{"compound": "Sn2Ge7Si3", "space_group": "P3m1", "method": "HSE06 hybrid DFT", "mean atomic volume [A^3/atom]": 24.0}
{"compound": "monoclinic Ga2 Se2 Te1", "space_group": "Cm", "measured": "Ga2 Se2 Te1 (I41md): volume 28.26 Å³/atom (diffraction)", "method": "PET-OMAD-S+D3(BJ) (machine-learned potential)", "mean atomic volume [A^3/atom]": 24.6}
{"compound": "cubic Cl3 Sc1", "space_group": "Pm-3m", "measured": "Cl3 Sc1 (R-3): volume 26.11 Å³/atom (293 K, diffraction)", "method": "r2SCAN meta-GGA", "mean atomic volume [A^3/atom]": 30.6}
{"compound": "In5Ga2P5As2", "space_group": "R3m", "system": "-0.75% biaxial strain in the (0001) plane", "method": "HSE06 hybrid DFT", "mean atomic volume [A^3/atom]": 24.6}
{"compound": "rhombohedral Al2 N1 P1", "space_group": "R3m", "system": "-3.6% biaxial strain in the (0001) plane", "method": "r2SCAN+rVV10", "mean atomic volume [A^3/atom]": 14.1}
{"compound": "RbMgSbI6", "space_group": "P312", "method": "AM05", "mean atomic volume [A^3/atom]": 47.3}
{"compound": "trigonal Hf1 Pt1 S4", "space_group": "P-3m1", "system": "-1% biaxial strain in the (0001) plane", "method": "SevenNet-0+D3(BJ) (machine-learned potential)", "mean atomic volume [A^3/atom]": 19.0}
{"compound": "trigonal O6 Ru2 Sr1", "space_group": "P-31m", "method": "PET-OMAD-S (machine-learned potential)", "mean atomic volume [A^3/atom]": 13.5}
{"compound": "orthorhombic Al1 In1 Sb2", "space_group": "Pmm2", "method": "MS1", "mean atomic volume [A^3/atom]": 32.3}
{"compound": "orthorhombic Cu1 Ni1 Rh1 Zr1", "space_group": "Pmmm", "system": "+3% uniaxial strain along [001]", "method": "SG4", "mean atomic volume [A^3/atom]": 14.0}
{"compound": "BaTl2As2", "space_group": "R-3m", "method": "DFT (PBEsol)", "mean atomic volume [A^3/atom]": 31.1}
{"compound": "orthorhombic C1 Se2", "space_group": "Cmce", "system": "at 4.5 GPa", "method": "PBEsol+D3(BJ)", "mean atomic volume [A^3/atom]": 20.1}
{"compound": "cubic Cl6 Rb2 S1", "space_group": "Fm-3m", "system": "-0.5% uniaxial strain along [111]", "method": "DFT (PBEsol)", "mean atomic volume [A^3/atom]": 26.3}
{"compound": "tetragonal Ba2 Br3 I1", "space_group": "P-4m2", "method": "HSE06+D3", "mean atomic volume [A^3/atom]": 40.2}
{"compound": "cubic perovskite SrFeO3", "method": "DFT-LDA", "mean atomic volume [A^3/atom]": 10.5}
{"compound": "hexagonal Ba1 Ru1 Te1", "space_group": "P-6m2", "method": "r2SCAN meta-GGA", "mean atomic volume [A^3/atom]": 29.1}
{"compound": "trigonal Bi1 Ca1 I6 K1", "space_group": "P312", "method": "WC", "mean atomic volume [A^3/atom]": 45.6}
{"compound": "cubic Ba1 O3 P1", "space_group": "Fm-3m", "method": "HSE06 hybrid DFT", "mean atomic volume [A^3/atom]": 11.8}
{"compound": "monoclinic Hf1 Lu4 N6 Zr1", "space_group": "C2/m", "method": "r2SCAN meta-GGA", "mean atomic volume [A^3/atom]": 12.7}
{"compound": "NaNiTiS4", "space_group": "Cm", "system": "at 2.5 GPa", "method": "DFT (PBEsol)", "mean atomic volume [A^3/atom]": 17.7}
{"compound": "tetragonal Ca1 Cd1 Si1", "space_group": "P4/nmm", "method": "r2SCAN meta-GGA", "mean atomic volume [A^3/atom]": 23.2}
{"compound": "tetragonal Ag2 Pd2 Zn1", "space_group": "I4/mmm", "method": "r2SCAN meta-GGA", "mean atomic volume [A^3/atom]": 15.4}
{"compound": "tetragonal Sn1 W1", "space_group": "I4/mmm", "method": "HSE06 hybrid DFT", "mean atomic volume [A^3/atom]": 20.4}
{"compound": "trigonal Al1 Ga3 N4", "space_group": "P3m1", "method": "vdW-DF3-opt2", "mean atomic volume [A^3/atom]": 11.3}